Calculated properties

Formula, Symmetry, Case, measured, Theory, Remark, Result
ruthenium tetraoxide, C2/c, at 1.5 GPa, -, LDA, -, volume 12.6 Å³ per atom
NiSi2P3, Cm, Cm order, -, r2SCAN, -, calculated band gap 0.00 eV
InGaAlN3, P3m1, -, -, r2SCAN, -, density 5.649 g/cm³; mean distance to the nearest neighbour 1.941 Å; lattice constant a 3.263 Å; lattice constant c 8.082 Å; mean distance from the N site to its 4 nearest neighbours 2.009 Å
Ga4BPAs4, Imm2, +2% biaxial strain in the (100) plane, -, rev-vdW-DF2, -, calculated band gap 0.21 eV
Ta5RuGe2, P-4m2, -, -, PBEsol, -, lowest optical phonon at the zone centre (negative if imaginary) 106.8 cm⁻¹
Al3In3P2N3Sb, Pmm2, +0.5% biaxial strain in the (100) plane, -, HSE06, -, calculated band gap 0.00 eV
indium(II) sulfide, P63/mmc, -, -, LDA, -, hole mass (harmonic mean over directions) 0.192 m_e
Ca3NiMnO6, R-3c, -3.6% biaxial strain in the (11-20) plane, -, r2SCAN, not the ground state; doubtful: two programs disagree under PBEsol, median energy of the optical transitions 7.124 eV
Ti2V2C3, R3m, +2% biaxial strain in the (0001) plane, -, WC, -, density of states within about 0.2 eV of the Fermi level 0.537 states/eV per atom
PdPt2CoGe2, P-6m2, -, -, r2SCAN, -, energy of formation -0.12 eV per atom
Yb3Ag2HgGe3, Amm2, -, -, LAK, -, density of states within about 0.4 eV of the Fermi level 0.480 states/eV per atom
In2Al2PAs3, P3m1, -, -, MACE-MPA-0 (machine-learned potential), -, energy of formation -0.34 eV per atom
Lu2NO, R-3m, -, -, HSE06, -, calculated band gap 0.00 eV
Zr2CoPtSi2, C2/m, -, -, vdW-DF3-opt1, -, volume 15.4 Å³ per atom
ScHfN, P-6m2, at 5 GPa, -, PBEsol, -, volume 14.5 Å³ per atom
Mo2NbW8, C2/m, at 6 GPa, -, optPBE-vdW, -, density of states within about 0.4 eV of the Fermi level 0.479 states/eV per atom
TaTi5Co2, P-4m2, -, -, r2SCAN, -, lowest optical phonon at the zone centre (negative if imaginary) 97.76 cm⁻¹
CaCoGe, Pnma, at 6 GPa, -, HISS, -, transverse speed of sound in a polycrystal 3.085 km/s; elastic Debye temperature 407.1 K
ordered Ta2.5Nb2.5Mn, Pmm2, Pmm2 order with 34% unlike pairs, -, PBEsol, -, energy of formation -0.02 eV per atom
In4AlAs3Sb2, Imm2, -, -, PBEsol, -, lowest optical phonon at the zone centre (negative if imaginary) 32.79 cm⁻¹
TiP-type HfAs, -, +3% biaxial strain in the (0001) plane, -, mBEEF, -, reflectance at 589 nm 47.41 %; refractive index at 589 nm 2.801; extinction coefficient at 589 nm 2.618; refractive index at 193 nm 1.851; extinction coefficient at 193 nm 2.413
CaAuAs, P-6m2, -, -, PBEsol, -, density 7.776 g/cm³; mean distance to the nearest neighbour 2.748 Å; lattice constant a 4.340 Å; lattice constant c 4.084 Å; mean distance from the Au site to its 3 nearest neighbours 2.506 Å
V5PtC2, Immm, -, -, r2SCAN+SOC, -, density of states within about 0.2 eV of the Fermi level 0.897 states/eV per atom
Sc2Ni3Cu3, R32, -, -, SCAN+rVV10, doubtful: it includes the strain energy of another functional's geometry, energy of formation -0.29 eV per atom
VSiP, P4/nmm, -, -, r2SCAN, -, elastic constant C33 427.6 GPa; elastic constant C44 85.27 GPa; Poisson's ratio (Hill average) 0.212; longitudinal speed of sound in a polycrystal 8.562 km/s; transverse speed of sound in a polycrystal 5.176 km/s; elastic Debye temperature 720.6 K
Al2Sn2O7, C2/c, -, -, r2SCAN, -, density 4.712 g/cm³; mean distance to the nearest neighbour 1.840 Å; lattice constant a 7.833 Å; lattice constant b 7.207 Å; lattice constant c 10.43 Å; β of the conventional cell 105.1 °
ZnSe, P63/mmc, -, ZnSe (F-43m): volume = 22.76 Å³/atom (diffraction), PBEsol, -, volume 18.5 Å³ per atom
CrNbF6, P4/mmm, no spin, -, mBEEF, -, density of states within about 0.2 eV of the Fermi level 1.286 states/eV per atom; energy relative to the ferromagnetic start 2991 meV per Cr atom
SrMnTeO6, P312, -, -, r2SCAN, -, energy of formation -2.05 eV per atom
PbGe3S2Te2, R-3m, -, -, WC, doubtful: it includes the strain energy of another functional's geometry, energy of formation -0.32 eV per atom
Co2SbPO6, Cmcm, -, -, PBEsol, not the ground state, energy of formation -1.41 eV per atom
ordered Ga0.75Al0.125In0.125As0.875Sb0.125, Cm, -, -, optB86b-vdW, -, calculated smallest direct gap 0.168 eV